Calculated properties

compound; symmetry; case; functional; remark; result; measured
AlGaIn2O6; Cm, No. 8; (100) biaxial strain, ε = -2.4%; DFT (PBEsol); -; electron band mass 0.24 m_e; -
Cr2OSe; P-4m2, No. 115; spin-polarized, FM; DFT-LDA; -; "unit-cell edge length a 3.206 angstrom; lattice parameter c 5.720 angstrom; density ρ 5.619 g/cm³; nearest-neighbor distance averaged over all atoms 2.039 angstrom"; -
tetragonal TiSrO3; -; +2% uniaxial deformation along [001], cell otherwise fixed; PET-OMat-S (machine-learned potential); -; "strain energy per atom 4.314 meV/atom; tension-positive uniaxial stress 5.513 GPa"; -
ReW7; C2/m, No. 12; -; DFT (r2SCAN); -; V/N 15.8 Å³/atom; -
YAlN2; R-3m; -; DFT (PBEsol); without LO-TO splitting; maximum zone-center phonon frequency (no LO-TO splitting) 622 cm^-1; -
Mn2OSe; P-4m2, No. 115; (001) biaxial strain, ε = -2%; rVV10+U; -; magnetic moment 0.00 μB per atom; -
BaCO3; Pnma, No. 62; -; PBE0; -; computed smallest direct gap 7.078 eV; -
Ag2LiGe; Fm-3m, No. 225; -; SCAN; -; E_form -0.17 eV/atom; -
ReIrLi2O6; R3, No. 146; (0001) biaxial strain, ε = -2%; DFT (PBEsol); -; V/N 9.7 Å³/atom; -
KYF4; R-3m; -2.4% uniaxial strain along [11-20]; DFT (PBE); -; computed smallest direct gap 7.478 eV; -
hcp Cr; P6_3/mmc, No. 194; -; DFT (PBE); -; V/N 11.9 Å³/atom; Cr (Im-3m): volume 11.99 Å³/atom (diffraction)
CrAgSe2; R3m, No. 160; -; PBE0; -; maximum atom-resolved spin moment 3.019 μB; ordered moment 2.7 μB (for Cr, neutron diffraction)
Pt2SnSe6; -; two-dimensional structure, ε_biax = +0.5% in plane; DFT (PBEsol); -; IP 5.46 eV; -
2H-AlN; -; (0001) biaxial strain, ε = +0.75%; LAK; -; V/N 10.6 Å³/atom; unstrained AlN (P63mc): volume 10.43 Å³/atom (diffraction)
Ga2AsBi; P-4m2, No. 115; P = 1.5 GPa; optB86b-vdW; -; "DOS near EF (about ±0.2 eV) 0.417 states/eV per atom; average Fermi velocity 9.997 10⁵ m/s"; -
Ge2V2Te5; P-3m1, No. 164; -; DFT (r2SCAN); -; magnetic moment 0.46 μB per atom; -